Task: estimate the PBEsol+D3(BJ) result for hexagonal NaLiS$_{2}$ [P6$_{3}$/mmc] (remark: doubtful: it includes the strain energy of another functional's geometry).
Answer: ΔE$_{f}$ -0.98 eV atom⁻¹

Task: estimate the r2SCAN result for tetragonal Ba$_{2}$SrHf$_{3}$O$_{9}$ [P4/mmm] (remark: doubtful: it includes the strain energy of another functional's geometry).
Answer: ΔE$_{f}$ -3.72 eV atom⁻¹

Task: estimate the rev-vdW-DF2 result for hexagonal B$_{2}$NSb [P$\bar{6}$m2].
Answer: ΔE$_{f}$ 1.59 eV atom⁻¹

Task: estimate the LDA result for orthorhombic MgZnZr$_{4}$O$_{10}$ [Amm2].
Answer: ΔE$_{f}$ -3.54 eV atom⁻¹

Task: estimate the PBE result for monoclinic Hf$_{3}$Si$_{3}$As$_{8}$ [C2] (remark: doubtful: it includes the strain energy of another functional's geometry).
Answer: ΔE$_{f}$ -0.24 eV atom⁻¹

Q: What does MS2 give for trigonal ZrCrN$_{2}$ [P$\bar{3}$m1] (remark: not the ground state; doubtful: it includes the strain energy of another functional's geometry)?
A: The ΔE$_{f}$ is -1.03 eV atom⁻¹.

Q: What does PBE give for tetragonal TiMn$_{2}$Bi [I4/mcm]?
A: The ΔE$_{f}$ is 0.34 eV atom⁻¹.

Task: estimate the r2SCAN result for spinel CdAl2O4 [Fd-3m] (remark: doubtful: it includes the strain energy of another functional's geometry).
Answer: ΔE$_{f}$ -2.74 eV atom⁻¹
Experiment gives CdAl2O4 (Fd-3m) a formation enthalpy of -2.838 eV/atom (298 K, Kubaschewski's thermochemical tables).

Q: What does PBEsol give for tetragonal Pb$_{3}$ZrTi$_{2}$O$_{9}$ [P4/mmm]?
A: The ΔE$_{f}$ is -2.40 eV atom⁻¹.

Task: estimate the PBEsol result for tetragonal Zr$_{2}$GaBiTe$_{2}$ [P$\bar{4}$m2].
Answer: ΔE$_{f}$ -0.72 eV atom⁻¹

Q: What does SevenNet-0 (machine-learned potential) give for orthorhombic LiBiTi$_{2}$O$_{6}$ [Pmm2]?
A: The ΔE$_{f}$ is -2.50 eV atom⁻¹.

Q: What does LDA give for orthorhombic AgZnF$_{3}$ [Pnma]?
A: The ΔE$_{f}$ is -1.97 eV atom⁻¹.